{"formula": "δ-TiH2", "case": "(110) biaxial strain, ε = -1.5%", "xc": "PBE", "volume [Å³/atom]": 7.2, "measured": "unstrained TiH2 (Fm-3m): volume = 7.25 Å³/atom (diffraction)"}
{"formula": "tetragonal Bi2 Pd1", "sg": "I4/mmm", "xc": "r2SCAN+D3(BJ)", "density of states within about 0.2 eV of the Fermi level [states/eV per atom]": 0.413, "mean Fermi velocity [10⁵ m/s]": 8.671, "energy relative to the C2/m structure [meV/atom]": 41.63}